First-principles data

| Crystal | Symmetry | System | Theory | Remark | Result | observed |
|---|---|---|---|---|---|---|
| Ti₂V₃Cu | R3̄m | - | MACE-MPA-0 (machine-learned potential) | without LO-TO splitting | highest optical phonon frequency at Γ 249 1/cm | - |
| CaScSe₂ | P4/mmm | - | LDA | - | c13 19.05 GPa; c33 185.3 GPa; c44 33.69 GPa; isotropic Poisson ratio (VRH) 0.239; polycrystalline longitudinal sound velocity 5.403 km s⁻¹; transverse acoustic velocity v_T in polycrystalline form 3.164 km s⁻¹ | - |
| Ga₂Al₃N₅ | Imm2 | - | r2SCAN | without LO-TO splitting | highest optical phonon frequency at Γ 788 1/cm | - |
| ZrWTi2Si4 | Pm | - | HSE06 | - | electronic DOS in a window of about ±0.2 eV centered on the Fermi energy 0.385 states/eV per atom | - |
| KInO₂ | P6₃/mmc | - | HSE06 | without LO-TO splitting | highest optical phonon frequency at Γ 522 1/cm | - |
| InAl₃Sb₄ | Pmm2 | -0.8% uniaxial strain along [100] | vdW-DF2 | - | strain energy 0.452 meV per atom; stress along the uniaxial loading direction (positive for tension) -0.516 GPa | - |
| K₂MnI₅Br | I4mm | - | r2SCAN | without LO-TO splitting | highest optical phonon frequency at Γ 244 1/cm | - |
| NiPdAg₂O₄ | P2/m | - | BEEF-vdW | - | cell volume per atom 13.3 Å³/atom | - |
| In₂ZrCl₆ | P3̄m1 | - | MS2 | - | theoretical band-gap energy 2.71 eV | - |
| tungsten(VI) dichloride dioxide | Pmc2₁ | - | r2SCAN+rVV10 | - | theoretical band-gap energy 2.48 eV | WO2Cl2 (Cc): band gap = 2.8 eV (UV-vis diffuse reflectance) |
| NaAgCdGeSe₄ | I4̄ | +0.5% uniaxial strain along [100] | r2SCAN | - | cell volume per atom 27.5 Å³/atom | - |
| 211 MAX phase vanadium aluminum carbide | - | -1.5% biaxial strain in the (10-10) plane, other dimensions held | r2SCAN | - | mean nearest-neighbour (NN) spacing 2.165 Å; shortest bond length from V to its first coordination sphere 1.994 Å; first-shell V bond distance (max.) 2.005 Å | - |